Simulation summary

Within PET-OMAD-S (machine-learned potential), Hf3NbCN2 [Imm2] is found to have a volume per atom of 12.9 Å³/atom.

MoAlZrN₃ [I4mm] was studied in MACE-MPA-0 (machine-learned potential), where its volume per atom equals 10.6 Å³/atom.

MgAu2Al [Fm-3m] was studied in EAM (force field), where its volume per atom equals 18.3 Å³/atom.

Within PET-OMAD-S+D3(BJ) (machine-learned potential), C10H6Cl2N2S2 [P-1] is found to have a volume per atom of 11.8 Å³/atom. As measured, it has a volume of 12.72 Å³/atom (153 K, diffraction).

Ti2WAl2 [C2/m] (at 15 GPa) was studied in BEEF-vdW, where its volume per atom equals 14.7 Å³/atom.

Within EAM (force field), AgAu₈ [I4/mmm] is found to have a volume per atom of 17.2 Å³/atom.

orthoenstatite-type MgGeO₃ ((001) plane strained biaxially by -2.25%) was studied in CAM-B3LYP, where its volume per atom equals 11.0 Å³/atom. Measurements on unstrained MgGeO3 (C2/c) find a volume of 10.88 Å³/atom (293 K, diffraction).

C₆H₅FN₂ [P1̄] was studied in rVV10, where its volume per atom equals 10.0 Å³/atom.

PF3 [Ama2] (+0.75% biaxial strain in the (100) plane) was studied in rev-vdW-DF2, where its volume per atom equals 17.1 Å³/atom.

Within DFT-LDA, TiAu₂F₆ [P3̄1m] is found to have a volume per atom of 13.0 Å³/atom.

Within r2SCAN meta-GGA, rock-salt SnAs is found to have a volume per atom of 23.7 Å³/atom.

Within rev-vdW-DF2, PbLa₂I₂ [R3̄m] ((001) plane strained biaxially by -0.5%) is found to have a volume per atom of 39.9 Å³/atom.

CoPdAu2In [P3m1] (-2% uniaxial strain along [0001]) was studied in r2SCAN meta-GGA, where its volume per atom equals 18.1 Å³/atom.

Al₂Ag₃Co₂ [C2/m] ((001) plane strained biaxially by -2.4%) was studied in DFT (PBEsol), where its volume per atom equals 13.8 Å³/atom.

Ni₂Fe₃ [P4/mmm] was studied in DFT (PBEsol), where its volume per atom equals 10.8 Å³/atom.

ZnNi₃O₇ [R3̄] ((0001) plane strained biaxially by +1%) was studied in HSE06 hybrid DFT, where its volume per atom equals 10.2 Å³/atom.

MoTi₃C₄ [R3̄m] was studied in HSE03, where its volume per atom equals 10.0 Å³/atom.

CoTa₅ [P4/mmm] was studied in MACE-MPA-0 (machine-learned potential), where its volume per atom equals 16.9 Å³/atom.

Within DFT (PBEsol), rock-salt VN [Fm3̄m] (12 GPa) is found to have a volume per atom of 8.2 Å³/atom. As measured, VN (Fm-3m) at ambient pressure has a volume of 8.82 Å³/atom (293 K, diffraction).

Within r2SCAN meta-GGA, Mo₂Nb₄C₃ [P3m1] is found to have a volume per atom of 13.5 Å³/atom.

Fe₂Sb₃ [R3̄c] ((0001) plane strained biaxially by +1.5%) was studied in HSE06 hybrid DFT (remark: doubtful), where its volume per atom equals 22.6 Å³/atom.

Within r2SCAN meta-GGA, SnMgCSe [C2] is found to have a volume per atom of 20.8 Å³/atom.

Within DFT-LDA, anti-ReO3 Cu₃N ((110) plane strained biaxially by -0.8%) is found to have a volume per atom of 12.9 Å³/atom. In the lab, unstrained Cu3N (Pm-3m) shows a volume of 13.87 Å³/atom (diffraction).

Within PET-OMat-S (machine-learned potential), Al₃Cu₄Ta [P4/mmm] is found to have a volume per atom of 13.6 Å³/atom.

Within HSE06+D3, C₄H₈I₄Sn [P4̄2₁c] ((110) plane strained biaxially by +0.5%) is found to have a volume per atom of 19.8 Å³/atom. As measured, unstrained C4H8I4Sn (P-421c) has a volume of 19.25 Å³/atom (298 K, diffraction).

Within PET-OMat-S (machine-learned potential), Sn₂InAg₉ [P6̄m2] is found to have a volume per atom of 19.8 Å³/atom.

Within optB88-vdW, Mn2N [P63/mmc] is found to have a volume per atom of 8.8 Å³/atom.

monoclinic LaTaO4 [P21/c] was studied in r2SCAN meta-GGA, where its volume per atom equals 13.7 Å³/atom. Measurements on LaTaO4 (P21/c) find a volume of 13.58 Å³/atom (diffraction).

PbAgZr [I4/mmm] was studied in r2SCAN meta-GGA, where its volume per atom equals 22.2 Å³/atom.

Zr2WAl2 [P4/mbm] was studied in HSE06 hybrid DFT, where its volume per atom equals 18.4 Å³/atom.

Within r2SCAN meta-GGA, RuTiSi [Pnma] (-1% uniaxial deformation along [010]) is found to have a volume per atom of 14.4 Å³/atom. When unstrained RuTiSi (Ima2) is measured, the volume is 14.16 Å³/atom (diffraction).

Within PET-OMat-S (machine-learned potential), Cu₂Co [P3̄m1] ((0001) plane strained biaxially by +1.5%) is found to have a volume per atom of 11.7 Å³/atom.